We ran SevenNet-0 (machine-learned potential) on Cs2SnF3Br (space group I4mm) (remark: without LO-TO splitting) and found that its highest optical phonon frequency at Γ is 413 cm^-1.
We ran PBEsol on Cu₂HfP₂ (space group #164) and found that its lowest zone-center optical phonon frequency (negative if imaginary) is 114.4 cm^-1.
We ran HSE06+D3 on SiSe₂ (space group #72) (at 2 GPa) and found that its computed minimum vertical band gap is 2.895 eV.
We ran PBEsol on TlGa₃Al₂P₆ (space group #156) and found that its average volume per atom is 21.3 Å^3/atom.
We ran SOGGA on thortveitite-type In₂Si₂O₇ and found that its average volume per atom is 12.0 Å^3/atom. In experiments on it, the volume is 11.89 Å³/atom (300 K, diffraction).
We ran PBEsol on CsK3Cl4 (space group Cmmm) and found that its lowest zone-center optical phonon frequency (negative if imaginary) is 45.81 cm^-1, its mean clamped-ion dielectric constant is 2.426 and its long-wavelength refractive index n∞ averaged over polarisation directions is 1.558.
When LaPtAsO₆ (space group #149) is calculated with PBEsol, the second-order elastic constant C13 is 109.9 GPa, the second-order elastic constant C33 is 193.7 GPa, the second-order elastic constant C44 is 60.97 GPa, the polycrystalline Poisson's ratio ν (Hill average) is 0.343, the vL (polycrystal) is 5.729 km s⁻¹ and the polycrystalline transverse sound velocity is 2.800 km s⁻¹.
When Sn2Si3 (space group C2/m) is calculated with r²SCAN, the average volume per atom is 25.4 Å^3/atom.
When CdS (space group #136) (-3.6% uniaxial strain along [110], other dimensions held) is calculated with r²SCAN, the ε(0) is 8.3. Measurements on unstrained CdS (wurtzite, zincblende) find a static permittivity of 8.9 (300 K).
We ran mBEEF on YPt₂In (space group #225) and found that its E_f is -0.97 eV per atom.
We ran PBEsol on CdO (space group #160) (+2% uniaxial strain along [0001], other dimensions held) (remark: without LO-TO splitting) and found that its highest optical phonon frequency at Γ is 440 cm^-1. Experimentally, unstrained CdO (rocksalt, Fm-3m) has a highest zone-centre phonon of 262 cm⁻¹ (infrared measurements).
When VFe₃ (space group #221) (+1% uniaxial strain along [111]) is calculated with SCAN (remark: doubtful), the average volume per atom is 11.8 Å^3/atom.
We ran r²SCAN on LuAgSe2 (space group P2/m) and found that its volumetric mass density is 7.200 g/cc, its average nearest-neighbour interatomic distance is 2.671 Å, its a-axis lattice constant is 7.029 Å, its unit-cell parameter b is 4.097 Å, its c-axis lattice parameter is 7.061 Å and its β (conventional cell) is 90.89 deg. When LuAgSe2 (orthorhombic, AgErSe2 type, P212121) is measured, the density is 7.64 g/cm³ (X-ray density).
When SnHfSi₂O₈ (space group #12) is calculated with LDA, the hole eff. mass (directional harmonic avg.) is 1.478 m₀.
When Cd₂SnPbGe₂P₂As₂ (space group #1) (-0.8% biaxial strain in the (100) plane) is calculated with r²SCAN-L, the DOS near EF (about ±0.2 eV) is 0.065 states/eV per atom.
We ran PBEsol on MgCdHgSe3 (space group Imm2) and found that its hole eff. mass (directional harmonic avg.) is 0.165 m₀, its shear modulus (VRH average) is 14.76 GPa, its E_VRH is 40.31 GPa, its polycrystalline Poisson's ratio ν (Hill average) is 0.365 and its vL (polycrystal) is 3.481 km s⁻¹.